Computed values

| Compound | Symmetry | Case | Method | Remark | Result | lab value |
|---|---|---|---|---|---|---|
| Cu1 O1 | Fm3̄m | - | CHGNet 0.3.0 (machine-learned potential) | - | cell volume per atom 9.5 A^3/atom | Cu1 O1 (C2/c): volume 10.13 Å³/atom (diffraction) |
| Ge1 Si1 W1 | Cm | - | DFT (LDA) | - | heat of formation -0.21 eV atom⁻¹ | - |
| ordered LiGa₀.₅Al₀.₅O₂ | Pc | - | PBE+D4 | - | cell volume per atom 10.5 A^3/atom | - |
| Cu1 O1 Tl1 | Pmmm | - | MACE-MPA-0 (machine-learned potential) | - | heat of formation -0.53 eV atom⁻¹ | - |
| GaAlN2 | P3m1 | - | MACE-MPA-0+D3(BJ) (machine-learned potential) | - | cell volume per atom 10.9 A^3/atom | - |
| BN | - | sheet, -1.5% biaxial strain in its plane | non-SCC DFTB+LJ (tight binding) | - | calculated smallest direct gap 3.966 eV | - |
| Ba3 O6 Rh1 V1 | C2/c | - | PBE+U | - | cell volume per atom 15.4 A^3/atom | - |
| face-centered cubic Al | - | - | SevenNet-l3i5 (machine-learned potential) | - | aggregate compressional wave velocity V_P 6.041 km/s; speed of sound (shear waves, polycrystal) 2.539 km/s; Θ_D (elastic) 336.0 K | longitudinal speed of sound 6420 m/s, or 6.42 km/s (298 K, rolled), transverse speed of sound 3.04 km/s (polycrystal, 295 K), Debye temperature 390 K (fcc, calorimetric, approximate) |
| Ca1 O2 Sn1 | P4mm | - | PBE+D3(BJ) | doubtful | c 4.322 Å | - |
| corundum-type Cr₂O₃ | - | [112̄0]–[11̄00] shear strain: +2.4% | DFT (LDA) | - | net magnetic moment μ 0.00 μB/atom | - |
| spinel CdIn₂Se₄ | - | - | PET-OMat-S (machine-learned potential) | - | cell volume per atom 27.7 A^3/atom | - |
| Cu4In | P-6m2 | - | DFT (PBE) | doubtful: it includes the strain energy of another functional's geometry | heat of formation 0.24 eV atom⁻¹ | - |
| Cs2 Mn1 Te2 | Ibam | -4.5% strain along the [010] axis, no transverse cell relaxation | MACE-MPA-0 (machine-learned potential) | - | E_strained − E_unstrained 7.482 meV per atom; tension-positive uniaxial stress -1.373 GPa | - |
| Al3 B5 N8 | Amm2 | - | rev-vdW-DF2 | - | heat of formation -0.97 eV atom⁻¹ | - |
| HfZrO4 | P-4m2 | +1% biaxial strain in the (001) plane | WC | - | cell volume per atom 11.2 A^3/atom | - |
| Cu1 Rh1 | P6̄m2 | - | r2SCAN+rVV10 | - | cell volume per atom 12.8 A^3/atom | - |